First-principles data

Q: What does PET-MAD-S 1.6 (machine-learned potential) give for rock-salt PbSe (Fm-3m) (+1.6% uniaxial strain along [110])?
A: The V/N is 29.7 Å³/atom.
In the lab, unstrained PbSe (Fm-3m) shows a volume of 28.67 Å³/atom (298 K, diffraction).

Q: What does PBE+D3(BJ) give for Ga4TeSe2S (P3m1) (-4.5% biaxial strain in the (0001) plane)?
A: The lowest optical phonon frequency at Γ (imaginary shown as negative) is 19.82 cm^-1.

Q: What does DFT (PBE) give for Mn2AlSb (P21) (on the lattice of Mn2AlAs)?
A: The mean nearest-neighbour distance is 2.426 Å and the average nearest-neighbor distance at the 7-coordinate Sb site is 2.545 Å.

Task: estimate the SevenNet-0 (machine-learned potential) result for CdHf<sub>5</sub> intermetallic (P-62m) (remark: without LO-TO splitting).
Answer: highest phonon wavenumber at q = 0 (without LO–TO splitting) 102 cm^-1

Task: estimate the HSE06@PBE result for W<sub>4</sub>SSe<sub>7</sub> (P3m1) (+1% biaxial strain in the (0001) plane).
Answer: calculated band gap 1.15 eV

Task: estimate the DFT-LDA result for GeTe (germanium(II) telluride) (F-43m).
Answer: DOS within ~0.4 eV of E<sub>F</sub> 0.301 states/eV per atom and energy relative to the rock-salt phase 360.9 meV per atom

Q: What does DFT (PBE) give for LaNiSnH<sub>2</sub> (lanthanum nickel tin hydride) (P6<sub>3</sub>/mmc) (+3% uniaxial strain along [0001], other dimensions held)?
A: The mean nearest-neighbour distance is 2.004 Å, the minimum distance from H to its nearest neighbors is 1.602 Å and the longest H bond length in the first coordination shell is 1.602 Å.

Q: What does DFT (PBE) give for a sheet of Zn2NBr (+1% biaxial strain in its plane)?
A: The mean nearest-neighbour distance is 2.114 Å, the thickness t measured between outermost atomic centres is 3.647 Å, the minimum distance from Zn to its nearest neighbors is 1.905 Å and the longest Zn bond length in the first coordination shell is 2.071 Å.

Q: What does LAK give for PtIrGeSi (Pm) (+3% biaxial strain in the (001) plane, other dimensions held)?
A: The calculated band gap is 0.00 eV.

Task: estimate the HSE06@PBE result for BaMoS<sub>4</sub> (barium molybdenum sulfide) (I4<sub>1</sub>/a).
Answer: calculated direct gap E<sub>g</sub>,dir 1.965 eV

Q: What does vdW-DF-C09 give for LuTlTe<sub>2</sub> (lutetium thallium telluride) (I4/mcm) (remark: doubtful: it includes the strain energy of another functional's geometry)?
A: The formation energy is -0.80 eV/atom.

Task: estimate the PBE0 result for PbTiO3 (Amm2) (-2% biaxial strain in the (001) plane).
Answer: calculated direct gap E<sub>g</sub>,dir 4.518 eV

Q: What does DFT-LDA give for CsCl-type sodium bromide (Pm-3m)?
A: The calculated band gap is 2.89 eV.
In experiments on NaBr (NaCl structure, Fm-3m), the band gap is 7.5 eV (approximate value).

Q: What does PBE+D3(BJ) give for In<sub>2</sub>Ga<sub>3</sub>PAs<sub>4</sub> (R3m) (remark: doubtful: the cell isn't fully relaxed)?
A: The formation energy is -0.24 eV/atom.

Q: What does MACE-MPA-0 (machine-learned potential) give for GeO<sub>2</sub> (germanium(IV) oxide) (P6<sub>3</sub>/mmc)?
A: The V/N is 21.4 Å³/atom.
In the lab, GeO2 (P42/mnm) shows a volume of 9.26 Å³/atom (diffraction).

Q: What does DFT (PBEsol) give for NiSn intermetallic (Pm-3m) (on the lattice of NiAl)?
A: The total magnetic moment per atom is 0.00 Bohr magnetons per atom.

Task: estimate the DFT-LDA result for B3 magnesium monoxide (on the lattice of ZnO).
Answer: calculated band gap 3.57 eV
As measured, unstrained MgO (rock-salt, Fm-3m) has a band gap of 7.8 eV (approximate).

Task: estimate the MACE-MPA-0 (machine-learned potential) result for Sc<sub>3</sub>AlN<sub>4</sub> (scandium aluminum nitride) (Pmmm) (-0.75% biaxial strain in the (100) plane).
Answer: lowest optical phonon frequency at Γ (imaginary shown as negative) 92.09 cm^-1

Q: What does DFT (PBE) give for TiSiO<sub>4</sub> (titanium orthosilicate) (P2)?
A: The formation energy is -2.91 eV/atom.

Q: What does DFT (PBE) give for SrHoNiAs<sub>2</sub> (strontium holmium nickel arsenide) (Cmc2<sub>1</sub>)?
A: The V/N is 23.4 Å³/atom.

Q: What does HSE06@PBE give for ε-molybdic anhydride (+1% uniaxial strain along [010])?
A: The calculated direct gap E<sub>g</sub>,dir is 4.176 eV.
In experiments on MoO3 (orthorhombic alpha-MoO3, Pnma), the smallest direct gap is 3.2 eV (nanostructure, diffuse reflectance spectroscopy).

Q: What does PET-OMAD-S (machine-learned potential) give for Ga<sub>6</sub>P<sub>5</sub>As (C222)?
A: The formation energy is -0.38 eV/atom.

Task: estimate the r2SCAN meta-GGA result for BaSrPd<sub>4</sub>Bi<sub>4</sub> intermetallic (C2/m).
Answer: DOS within ~0.2 eV of E<sub>F</sub> 0.498 states/eV per atom

Task: estimate the DFT (PBE) result for CdZnGe (cadmium zinc germanide) (P-6m2) (at 8 GPa).
Answer: DOS within ~0.2 eV of E<sub>F</sub> 0.376 states/eV per atom